Simulation summary

Compound & Space group & Case & Theory & Remark & Result & expt. \\
\hline
Tl$_{2}$AsBi & I-42d & - & MACE-MPA-0 (machine-learned potential) & - & volume 36.3 A^3/atom & - \\
CoNi3Ge2Si2 & Pm & - & MACE-MPA-0 (machine-learned potential) & - & formation energy -0.40 eV per atom & - \\
SnGeSi$_{8}$ & Imm2 & - & PET-MAD-S 1.6 (machine-learned potential) & without LO-TO splitting & highest optical phonon frequency at Γ 495 cm⁻¹ & - \\
Ag-Cu compound Ag$_{7}$Cu$_{3}$ & C2/m & under 4 GPa & DFT-r2SCAN & - & volume 15.1 A^3/atom & - \\
CsPbCO$_{3}$H & P-6m2 & under 1.5 GPa & DFT-r2SCAN & - & m$_{e}$* 0.18 m_0 & - \\
MgAg$_{2}$TeSe$_{4}$ & Cmmm & - & DFT-HSE06 & doubtful: it includes the strain energy of another functional's geometry & total energy with respect to the Imma configuration with 46% unlike-atom pairs 159.9 meV per atom & - \\
Ti$_{3}$HfNb$_{2}$GeSi$_{2}$ & Amm2 & - & DFT-r2SCAN & - & volume 16.4 A^3/atom & - \\
La-Os-Al compound LaOsAl$_{4}$ & Pmma & +2.4% (010) biaxial strain, out-of-plane dimension fixed & BEEF-vdW & doubtful & strain energy per atom 13.22 meV per atom & - \\
orthorhombic GeS & - & [010], [001] shear strain component = +1.8% & DFT-HSE06 & - & strong-absorption onset (α = 10 μm⁻¹) 2.570 eV; reflectance at 589 nm 32.84 %; refractive index at a wavelength of 589 nm 3.684; refractive index at a wavelength of 193 nm 2.108; k (193 nm) 2.749 & unstrained GeS (Pnma): refractive index = 3.267 (at 589 nm) \\
C$_{8}$H$_{18}$N$_{4}$O$_{6}$ & P2$_{1}$/c & under 1 GPa & r²SCAN+D3(BJ) & - & volume 7.6 A^3/atom & C8H18N4O6 (P21/c) at ambient pressure: volume = 8.67 Å³/atom (100 K, diffraction) \\
Tl$_{2}$NbBr$_{4}$I$_{2}$ & I4/mmm & - & DFT-PBEsol & - & DOS within ~0.2 eV of E$_{F}$ 0.854 states/eV per atom & - \\
Si$_{2}$Ge$_{3}$ & R3m & under 1.5 GPa & PET-OMAD-S (machine-learned potential) & - & volume 21.1 A^3/atom & - \\